Simulation summary

RhAsS (P213) by HSE06 hybrid DFT → computed band gap 1.92 eV [lab value: RhAsS (phase not stated): band gap 1.2 eV]
FeTi2O5 (Cmcm) by a search for hops corrected in HSE06 (with a learned potential, which alone relaxed some or all structures) → lowest barrier to long-range interstitial Cu migration with the HSE06 hybrid functional 0.866 eV
hexagonal CsTlO2 (P6_3/mmc) by r2SCAN meta-GGA → magnitude of the exchange splitting of the conduction band edge 0.00 eV, energy separation to the next conduction band at the CBM 0.93 eV, minimum energy spacing between the highest and second-highest valence bands near the band edge 0.00 eV, effective hole mass m_h* along the direction of smallest mass 1.45 m_0, highest hole effective mass in any crystal direction 2.34 m_0, splitting between the spin-up and spin-down valence band maxima 0.00 eV
orthorhombic MnFeP (Pnma) by r2SCAN meta-GGA → compression modulus 188 GPa
CuAu-ordered Ga2AsP (P-4m2) by DD-r2SCANH with spin-orbit coupling → computed band gap 1.91 eV [lab value: GaP0.5As0.5 (alloy, F-43m): band gap 2.05 eV]
PbFCl-type gadolinium oxychloride by r2SCAN meta-GGA → atomic volume 17.4 Å³ per atom
(010) orthorhombic Y2Zr3Ge4 surface (Pnma) by r2SCAN+rVV10 → E_vac − E_F 4.63 eV
orthorhombic HgZn3O4 (Pmn2_1), Cu_Zn by the study of a defect (r2SCAN, against HSE06's band edges) → E_f(defect) at E_F = (E_V + E_C)/2 for the most favorable chemical potentials 0.51 eV, ΔH_f of the defect at E_F = E_VBM + E_g/2 on its energetically preferred site, in its most favorable growth limit 0.42 eV
orthorhombic InAsO3 (Pnma) by HSE06 with spin-orbit coupling → minimum direct gap minus fundamental gap from HSE06 with spin-orbit coupling 0.14 eV, SOC-induced band gap narrowing (HSE06) 0.01 eV
orthorhombic Tl2CdBr2Cl2 (Ama2) by r2SCAN+rVV10 → computed band gap 3.30 eV
monoclinic rubidium carbodiimide (C2/m) by HSE06 hybrid DFT → computed smallest direct gap 4.17 eV, computed E_g (with SOC) 4.17 eV
orthorhombic gadolinium scandate by PBEsol ΔSCF, scaled to measurement → est. first 4f-to-5d transition energy of Ce(III) in absorption 3.55 eV